DFT results

We ran PBEsol on SrCaMg₂Zn₂Ge₄ in C222 and found that its formation energy from the elements is -0.41 eV/atom.
When palladium-site cobalt (site 1 of 4) in keithconnite (Pd₂₀Te₇) (1-in-20 replacement) is calculated with PBEsol+DMFT, the largest persistent d-electron local moment in the paramagnet is 1.831 μB and the largest unscreened (instantaneous) d-shell local moment is 1.949 μB.
When MgGeN₂ (110) in I4̄2d (6.6 Å slab) is calculated with rev-vdW-DF2, the theoretical electronic band gap is 1.70 eV. Experimentally, MgGeN2 (Pna21) has a band gap of 4.28 eV (film, optical transmittance).
When WAs₂ in C2/m is calculated with r2SCAN+SOC, the density of states within about 0.2 eV of the Fermi energy is 0.349 states/eV per atom.
When Nb₂WMo₆ in C2/m is calculated with PET-OMAD-S (machine-learned potential), the mean atomic volume is 15.8 Å³/atom.
When an ultrathin sheet of Mo₃S₂Se₃Te in Cm (2-layer) is calculated with r2SCAN+D3(BJ), the cleavage energy Ecl is 0.51 J/m2.
When Cd₂Hg₃STe₄ (010) in Cm (6.8 Å slab) is calculated with HSE06, the EA is 3.86 eV.
We ran r2SCAN+D3(BJ) on tellurium-site phosphorus in WMo₃Se₆Te₂ in P6̄m2 (1-in-6 replacement) and found that its energy of substitution is 0.18 eV.
When Pd₃Sn (100) in I4/mmm (8.1 Å slab) is calculated with PBEsol, the surface energy σ is 1.55 J/m2.
When NbRuCu₄ in F4̄3m is calculated with PBEsol, the formation energy from the elements is -0.02 eV/atom.
When WTiSiGe₃ (100) in C2 (8.4 Å slab) is calculated with r2SCAN, the surface energy σ is 1.40 J/m2.
When a neutral Ag vacancy (next to 9 Ag and 3 Au) in AuAg3 in C2/m (36-atom cell, Ag-rich) is calculated with r2SCAN, the defect formation energy is 0.77 eV.